Calculated properties

With vdW-DF-cx, we obtain for anatase (TiO₂) a ΔEf of -3.17 eV per atom. When TiO2 (I41/amd) is measured, the formation enthalpy is -939.7 kJ/mol (anatase, 298 K).
With diffusion Monte Carlo, we obtain for C40 CrSi2 (P6222) (on the r2SCAN structure) a binding energy per atom relative to free atoms of 4.29 eV per atom.
With HSEsol, we obtain for fangite (Tl₃AsS₄) a ΔEf of -0.32 eV per atom.
Calculations on phenacite-type Li₂MoO₄ with B3LYP yield a calculated bandgap energy of 6.30 eV.
Calculations on NaCl-type UN with MS2 yield a ΔEf of -1.20 eV per atom. Measurements on it find a formation enthalpy of -290.8 kJ/mol (rock-salt).
With B3LYP, we obtain for B1 LaSe a mean atomic volume of 29.4 Å^3/atom. When LaSe (Fm-3m) is measured, the volume is 27.65 Å³/atom (diffraction).
With B3LYP, we obtain for half-Heusler YNiSb (single point on the r2SCAN geometry) a calculated minimum direct band gap of 1.87 eV.
Calculations on TbScO3 (Pnma) with HSEsol yield a ΔEf of -3.81 eV per atom.
With DFT (LDA), we obtain for Ba₄Cu₃Ge₂₀ (Pm3̄n, cubic) a ΔEf of -0.33 eV per atom.
With r2SCAN0, we obtain for chalcopyrite AgGaS₂ a mean atomic volume of 21.4 Å^3/atom. In experiments on it, the volume is 21.15 Å³/atom (diffraction).
With r2SCAN+D4, we obtain for PbBrF (P4/nmm, tetragonal) a B0 of 45 GPa.
Calculations on AlI3 (P21/c) with PBE0 yield a unit cell dimension a of 10.232 angstrom, a cell parameter along the b axis of 6.772 angstrom, a unit-cell parameter c of 12.776 angstrom and a β of 108.43 deg.